Computed values

Within PBE, TiSiC2 [P3m1] (at 12 GPa) is found to have an a-axis length of 3.136 Å, a unit cell dimension c of 10.46 Å, a crystal density of 3.726 g cm⁻³, an average nearest-neighbour interatomic distance of 1.911 Å, a minimum first-shell distance around C of 1.863 Å and a maximum distance from C to its first-shell neighbors of 2.048 Å. Within PBEsol, the cesium gold sulfide Cs4Au6S5 [P31m, No. 157] (biaxial ε_∥ = +1.5%, (0001) plane) is found to have an a-axis length of 10.42 Å, a unit cell dimension c of 5.224 Å, a crystal density of 6.335 g cm⁻³, an average nearest-neighbour interatomic distance of 2.638 Å, a minimum first-shell distance around Cs of 3.528 Å and a maximum distance from Cs to its first-shell neighbors of 4.508 Å. Measurements on unstrained Cs4Au6S5 (P31m) find a = 10.243, c = 5.29 Å (diffraction). NdCoGa [Pnma] was studied in PBE, where its a-axis length equals 7.357 Å, its cell length b equals 4.560 Å and its unit cell dimension c equals 6.792 Å. Within PBEsol, theta-TaN (biaxial ε_∥ = -1.5%, (0001) plane) is found to have an a-axis length of 2.882 Å, a unit cell dimension c of 2.890 Å, a crystal density of 15.57 g cm⁻³, an average nearest-neighbour interatomic distance of 2.204 Å, a minimum first-shell distance around Ta of 2.204 Å and a maximum distance from Ta to its first-shell neighbors of 2.204 Å. As measured, unstrained TaN (P-6m2) has a = 2.94, c = 2.89 Å (single crystal, single-crystal XRD). As measured, unstrained TaN (hexagonal) has a density of 13.7 g/cm³ (298 K). Within PBE, the barium tantalum oxide BaTaO3 [Pm-3m, No. 221] (biaxial ε_∥ = -1.5%, (111) plane) is found to have an a-axis length of 4.100 Å, a crystal density of 8.831 g cm⁻³, an average nearest-neighbour interatomic distance of 2.214 Å, a minimum first-shell distance around Ba of 2.870 Å, a maximum distance from Ba to its first-shell neighbors of 2.928 Å and a strain along the (111) plane normal of 1.512 %. orthorhombic TiNiSi [Pnma, No. 62] was studied in PBE, where its a-axis length equals 6.159 Å, its cell length b equals 3.663 Å, its unit cell dimension c equals 7.030 Å, its crystal density equals 5.638 g cm⁻³, its average nearest-neighbour interatomic distance equals 2.401 Å and its minimum first-shell distance around Ni equals 2.308 Å. In experiments on it, a = 6.148, b = 3.67, c = 7.017 Å (diffraction, on the paper's own axes). Within PBE+D3(BJ), Mo3ReS6Se2 [P3m1, No. 156] (biaxial ε_∥ = +1.5%, (0001) plane) is found to have an a-axis length of 3.208 Å, a unit cell dimension c of 24.25 Å, a crystal density of 6.333 g cm⁻³, an average nearest-neighbour interatomic distance of 2.426 Å, a minimum first-shell distance around S of 2.369 Å and a maximum distance from S to its first-shell neighbors of 2.414 Å. the copper aluminum germanide Cu6AlGe [Pmm2, No. 25] was studied in PBEsol, where its a-axis length equals 4.164 Å, its cell length b equals 5.170 Å, its unit cell dimension c equals 4.491 Å, its crystal density equals 8.260 g cm⁻³, its average nearest-neighbour interatomic distance equals 2.557 Å and its minimum first-shell distance around Cu equals 2.551 Å. Within PBEsol, GaAl5As6 [Pmm2] (-1% uniaxial strain along [010]) is found to have an a-axis length of 4.018 Å, a cell length b of 11.94 Å, a unit cell dimension c of 5.698 Å, a crystal density of 3.974 g cm⁻³, an average nearest-neighbour interatomic distance of 2.451 Å and a minimum first-shell distance around As of 2.449 Å. Within r²SCAN, Ge5Si2C3 [Cm] (at 4 GPa) is found to have an a-axis length of 20.96 Å, a cell length b of 2.825 Å, a unit cell dimension c of 4.691 Å, a crystal density of 5.560 g cm⁻³, an average nearest-neighbour interatomic distance of 2.013 Å and a minimum first-shell distance around Ge of 1.909 Å. FePtNi2 intermetallic [P-6m2, No. 187] (ε_[1-100] = -2.4%, uniaxial) was studied in PBE, where its a-axis length equals 2.595 Å, its unit cell dimension c equals 8.419 Å, its crystal density equals 12.24 g cm⁻³, its average nearest-neighbour interatomic distance equals 2.507 Å, its minimum first-shell distance around Fe equals 2.478 Å and its maximum distance from Fe to its first-shell neighbors equals 2.664 Å. Within PBEsol, CuAl7 intermetallic [C2/m, No. 12] (under an applied pressure of 3 GPa) is found to have an a-axis length of 9.594 Å, a cell length b of 5.557 Å, a unit cell dimension c of 4.763 Å, a crystal density of 3.498 g cm⁻³, an average nearest-neighbour interatomic distance of 2.725 Å and a minimum first-shell distance around Cu of 2.708 Å. Within rVV10, WTi3Se5Te3 [P3m1, No. 156] is found to have an a-axis length of 3.564 Å, a unit cell dimension c of 26.56 Å, a crystal density of 6.283 g cm⁻³, an average nearest-neighbour interatomic distance of 2.667 Å, a minimum first-shell distance around Se of 2.604 Å and a maximum distance from Se to its first-shell neighbors of 2.621 Å. Within rVV10, Sn2AsBr [Amm2] (at 0.5 GPa) is found to have an a-axis length of 4.307 Å, a cell length b of 4.376 Å, a unit cell dimension c of 12.19 Å, a crystal density of 5.668 g cm⁻³, an average nearest-neighbour interatomic distance of 2.870 Å and a minimum first-shell distance around Sn of 2.655 Å. WAl4 [Cm] (+0.5% biaxial strain in the (010) plane) was studied in PBE, where its a-axis length equals 5.305 Å, its cell length b equals 17.77 Å, its unit cell dimension c equals 5.269 Å, its crystal density equals 5.942 g cm⁻³, its average nearest-neighbour interatomic distance equals 2.631 Å and its minimum first-shell distance around W equals 2.563 Å. Experiment gives unstrained WAl4 (Cm) a density of 6.04 g/cm³ (X-ray). Within LDA, Pt5NiGe2Si2 [Cm] (-3% biaxial strain in the (001) plane) is found to have an a-axis length of 11.57 Å, a cell length b of 3.228 Å, a unit cell dimension c of 7.585 Å, a crystal density of 14.49 g cm⁻³, an average nearest-neighbour interatomic distance of 2.407 Å and a minimum first-shell distance around Ni of 2.325 Å. A two-dimensional structure of HfZrSeSTe2 was studied in PBEsol, where its a-axis length equals 7.474 Å, its cell length b equals 13.08 Å, its average nearest-neighbour interatomic distance equals 2.672 Å and its out-of-plane distance between the outermost atoms equals 3.761 Å. Within r²SCAN, Y3Ag2AuMg3 intermetallic [Amm2, No. 38] is found to have an a-axis length of 4.552 Å, a cell length b of 13.08 Å, a unit cell dimension c of 6.984 Å, a crystal density of 6.007 g cm⁻³ and an average nearest-neighbour interatomic distance of 2.887 Å. BiFeO2S [P4mm, No. 99] (ε_[110] = +4.5%, uniaxial) was studied in PBE, where its a-axis length equals 3.893 Å, its unit cell dimension c equals 5.575 Å, its crystal density equals 6.470 g cm⁻³, its average nearest-neighbour interatomic distance equals 2.148 Å, its minimum first-shell distance around Bi equals 2.378 Å and its maximum distance from Bi to its first-shell neighbors equals 2.378 Å. the gold scandium selenide AuScSe2 [P3m1, No. 156] was studied in PBE+D3(BJ), where its a-axis length equals 4.284 Å, its unit cell dimension c equals 6.148 Å, its crystal density equals 6.796 g cm⁻³ and its average nearest-neighbour interatomic distance equals 2.605 Å. the yttrium aluminum oxide YAlO3 [R32, No. 155] was studied in PBEsol, where its a-axis length equals 5.335 Å, its unit cell dimension c equals 13.77 Å, its crystal density equals 4.812 g cm⁻³, its average nearest-neighbour interatomic distance equals 2.007 Å, its minimum first-shell distance around O equals 1.966 Å and its maximum distance from O to its first-shell neighbors equals 2.133 Å. When YAlO3 (orthorhombic perovskite, Pnma) is measured, the density is 5.35 g/cm³. Within PBE+D3(BJ), Li2PNbS6 [R3, No. 146] (ε_[1-100] = -1%, uniaxial) is found to have an a-axis length of 6.099 Å, a unit cell dimension c of 17.92 Å, a crystal density of 2.830 g cm⁻³, an average nearest-neighbour interatomic distance of 2.171 Å, a minimum first-shell distance around Li of 2.389 Å and a maximum distance from Li to its first-shell neighbors of 2.430 Å. Within PBEsol, the hafnium titanium tungsten oxide Hf2TiWO8 [Pmmm, No. 47] (ε_[100] = +2.4%, uniaxial) is found to have an a-axis length of 3.142 Å, a cell length b of 6.660 Å, a unit cell dimension c of 6.728 Å, a crystal density of 8.452 g cm⁻³, an average nearest-neighbour interatomic distance of 2.021 Å and a minimum first-shell distance around O of 1.991 Å. the tantalum manganese aluminum arsenide TaMn6Al3As3 [P-6m2, No. 187] was studied in PBEsol, where its a-axis length equals 4.958 Å, its unit cell dimension c equals 8.240 Å, its crystal density equals 7.725 g cm⁻³, its average nearest-neighbour interatomic distance equals 2.508 Å, its minimum first-shell distance around Ta equals 2.652 Å and its maximum distance from Ta to its first-shell neighbors equals 3.191 Å. ordered AlP0.5Sb0.5 [P3m1, No. 156] (under an applied pressure of 3 GPa) was studied in LDA, where its a-axis length equals 4.014 Å, its unit cell dimension c equals 6.654 Å, its crystal density equals 3.696 g cm⁻³, its average nearest-neighbour interatomic distance equals 2.408 Å and its average distance from the Al site to its 4 nearest neighbors equals 2.476 Å. Within PBE+D3(BJ), MgSn2ZnO4 [P4/nmm] (at 3 GPa) is found to have an a-axis length of 3.841 Å, a unit cell dimension c of 14.91 Å, a crystal density of 5.903 g cm⁻³, an average nearest-neighbour interatomic distance of 2.058 Å, a minimum first-shell distance around O of 1.988 Å and a maximum distance from O to its first-shell neighbors of 2.240 Å. Within PBEsol, Ga3Al2As4Sb [R3m, No. 160] (biaxial ε_∥ = +1.6%, (0001) plane) is found to have an a-axis length of 4.143 Å, a unit cell dimension c of 49.64 Å, a crystal density of 4.620 g cm⁻³, an average nearest-neighbour interatomic distance of 2.479 Å, a minimum first-shell distance around Ga of 2.457 Å and a maximum distance from Ga to its first-shell neighbors of 2.643 Å. Within PBEsol, Ba6AgIn intermetallic [P-6m2, No. 187] (under an applied pressure of 0.5 GPa) is found to have an a-axis length of 7.934 Å, a crystal density of 5.395 g cm⁻³, a maximum distance from In to its first-shell neighbors of 3.969 Å and a relative volume change of -3.068 %. ordered AlSe0.75S0.25 [P3m1, No. 156] (biaxial ε_∥ = -0.8%, (0001) plane) was studied in PBE+D3(BJ), where its a-axis length equals 3.654 Å, its unit cell dimension c equals 16.19 Å, its crystal density equals 3.342 g cm⁻³, its average nearest-neighbour interatomic distance equals 2.409 Å, its minimum first-shell distance around Se equals 2.431 Å and its maximum distance from Se to its first-shell neighbors equals 2.432 Å. Within PBE, Cs2TeSe2 [Cmc21] (-0.8% uniaxial strain along [010]) is found to have an a-axis length of 8.224 Å, a cell length b of 11.78 Å, a unit cell dimension c of 8.476 Å, a crystal density of 4.459 g cm⁻³, an average nearest-neighbour interatomic distance of 3.029 Å and a minimum first-shell distance around Cs of 3.667 Å. pyrochlore Cd2Sb2O7 was studied in PBE, where its a-axis length equals 10.45 Å, its crystal density equals 6.764 g cm⁻³, its average nearest-neighbour interatomic distance equals 2.072 Å, its minimum first-shell distance around O equals 2.001 Å and its maximum distance from O to its first-shell neighbors equals 2.262 Å. Experiment gives it a = 10.257 Å (powder, X-ray diffraction). ordered AlAs0.25Sb0.75 [I-42m, No. 121] (biaxial ε_∥ = +1.2%, (001) plane) was studied in PBEsol, where its a-axis length equals 6.120 Å, its unit cell dimension c equals 11.93 Å, its crystal density equals 4.076 g cm⁻³, its average nearest-neighbour interatomic distance equals 2.564 Å, its minimum first-shell distance around Al equals 2.499 Å and its maximum distance from Al to its first-shell neighbors equals 2.692 Å.